Crystal, Symmetry, System, experimental value, Functional, Result
CdN3O6Rb, R3, -, -, GGA-PBE, density 3.34 g/cm³; energy above competing phases 88 meV/atom; cohesive energy 3.94 eV/atom
CaI3Sr, Cmc21, -, -, HSE, calculated band gap 1.1 eV
BiMnO6Ta, P312, -, -, r²SCAN, formation energy -2.3 eV/atom
HgMnV2O6, I4/mmm, -, -, r2SCAN+U, formation energy -2.0 eV/atom
LiNiO2, P2/c, -, -, r2SCAN+U, magnetic moment 0.0 μB/atom
Ta9C8O2, R-3m, -, -, r2SCAN+rVV10, formation energy -1.0 eV/atom
NpZn2, P6/mmm, -, -, r²SCAN, volume 18 Å³/atom
BP, P-6m2, -, BP (F-43m): band gap = 2.0 eV (298 K), r²SCAN, calculated band gap 0.9 eV
BaCuFS, Cmcm, -, BaCuFS (P4/nmm): band gap = 3.2 eV (optical measurement), r2SCANh, calculated least direct gap 2.12 eV; density 4.63 g/cm³
AgF5MnPd, Pm, -, -, r2SCAN+U, magnetic moment 0.0 μB/atom
Ag3Cs3Sb2, R-3m, -, -, HSE, calculated band gap 1.9 eV
Ca2Na2O5Th, C2/m, -, -, r²SCAN, "electronic permittivity 3.42; lowest optical vibration at Γ 61 cm⁻¹; highest vibration at Γ, with the longitudinal shift 630 cm⁻¹"
LiBO2, I-42d, -, -, the Wannier-Mott model (on r2SCAN's masses and permittivity), binding energy of the exciton by the Wannier-Mott model 0.593 eV; radius of the exciton by the Wannier-Mott model 4.3 Å
ν-BO3Sm, -, -, BO3Sm (P1): volume = 11.80 Å³/atom (diffraction), GGA-PBE, volume 12 Å³/atom
Cu4Ge2Sc3, P-62m, no spin, -, r²SCAN, formation energy -0.6 eV/atom
FeH3Sc, Pm-3m, -, -, r²SCAN, largest atomic moment 1.53 μB; magnetisation 0.00 T; size of the spin polarisation at Fermi level 0.0 %; lead of parallel spins over the best other order -33 meV per magnetic atom
Li2NTl, Fm-3m, -, -, HSE, calculated band gap 0.0 eV
AgInTe4Tl4, I222, -, -, GGA-PBEsol, formation energy -0.2 eV/atom
F6PdZr, R-3, -, -, GGA-PBE, largest atomic moment 1.40 μB; magnetisation 0.00 T; lead of parallel spins over the best other order -19 meV per magnetic atom
AlAsBr7Cs, P3m1, -, -, HSE, calculated band gap 3.3 eV
Co2Mn3Sb3Zn, Imm2, -, -, r²SCAN, magnetic moment 1.3 μB/atom
CN2Zn, I-42d, -, -, r2SCAN+rVV10, density 3.42 g/cm³; energy above competing phases -121 meV/atom; cohesive energy 4.91 eV/atom
Mn6P2Se3, R3m, -, -, r2SCAN+rVV10, magnetic moment 0.0 μB/atom
Cl5Fe2Li, I41/amd, -, -, r2SCAN+U+rVV10, volume 24 Å³/atom